| Formula | Space group | Functional | Energy of formation [eV/atom] | measured |
|---|---|---|---|---|
| MoP2 (molybdenum diphosphide) | Cmc2_1 | r2SCAN | -0.56 | - |
| LaNi4Ru | Cmmm | r2SCAN | -0.16 | - |
| Rh2CuTe | Fm-3m | r²SCAN+rVV10 | -0.06 | - |
| Ti3BN | P2_1/m | r2SCAN | -1.19 | - |
| Y5Hf3N8 | P4/mmm | r2SCAN | -1.91 | - |
| CuMg4O5 | I4/mmm | r2SCAN | -2.49 | - |
| SiO2 (silica) | Cmc2_1 | r2SCAN | -3.01 | SiO2 (α-quartz): formation enthalpy = -910.7 kJ/mol, or -3.146 eV/atom (298 K, assessed for consistency with phase equilibria) |
| Zr2Au2N | R-3m | r2SCAN | -1.01 | - |
| MgZnO2 | Pmc2_1 | r²SCAN+rVV10 | -2.29 | - |
| zinkosite (zinc sulphate) | - | r2SCAN | -1.54 | formation enthalpy = -983 kJ/mol (powder, standard thermochemical table) |
| Mg5Cd3Hf4O16 | C2 | r2SCAN | -2.93 | - |
| CaPtO3 | Cmcm | r2SCAN | -1.79 | - |
| DyInS2 | R-3m | r²SCAN+rVV10 | -1.63 | - |
| SrCa3CdO5 | Cm | r2SCAN | -2.77 | - |
| LuPtAs | P-6m2 | r2SCAN | -1.24 | - |
| LiAg3Se2 | P2_1 | r²SCAN+rVV10 | -0.41 | - |